At the DFT-HSE06 level, Hf2S3Se (space group P3m1) (+2.25% [0001]/[11-20] shear strain) shows a theoretical E_g of 1.3 eV.

At the DFT-r2SCAN level, HfPtSi2 (space group Pmma) shows a theoretical E_g of 0.0 eV.

At the DFT-HSE06 level, Pb2RuSnO6 (space group P4/mmm) shows a theoretical E_g of 0.0 eV.

At the DFT-HSE06 level, niobium phosphide (space group P63/mmc) (wurtzite starting geometry) shows a theoretical E_g of 0.0 eV. Experimentally, NbP (I41md) has a band gap of 0 eV (a metal, no gap).

At the GFN1-xTB (tight binding) level, Si5C4Ge (space group Cm) (remark: doubtful: so small a gap may close between the k-points) shows a theoretical E_g of 0.1 eV.

According to HSE06@PBE, Cd6ZnSTe6 (space group Cm) has a theoretical E_g of 1.4 eV.

At the GW (G₀W₀@PBE) level, CdZnS2 (space group P-4m2) (-0.5% biaxial strain in the (110) plane) shows a theoretical E_g of 2.2 eV.

According to DFT-PBE, IrCoCu2Al4 (space group Cmm2) has a theoretical E_g of 0.0 eV.

At the rSCAN level, FeCoNi2 (space group R3m) (at 6 GPa) shows a theoretical E_g of 0.0 eV.

According to DFT-r2SCAN, Ga2LuAlO6 (space group R3) has a theoretical E_g of 4.0 eV.

According to HSEsol, a 2D sheet of hafnium nitride iodide has a theoretical E_g of 1.8 eV.

At the HSE06@PBE level, cubic perovskite CsCaF3 (space group Pm-3m) (+3% biaxial strain in the (001) plane) shows a theoretical E_g of 8.7 eV.